Computed values

Compound  Space group  Functional  Result  experiment
iron hemiboride  No. 12  SevenNet-0 (machine-learned potential)  E_f -0.34 eV/atom  Fe2B (I4/mcm): formation enthalpy = -66.9 kJ/mol (at 298 K)
AlMoB4  No. 191  HSE12s  wavenumber of the lowest-lying optical phonon at the Brillouin zone centre (negative if imaginary) 150.9 1/cm  -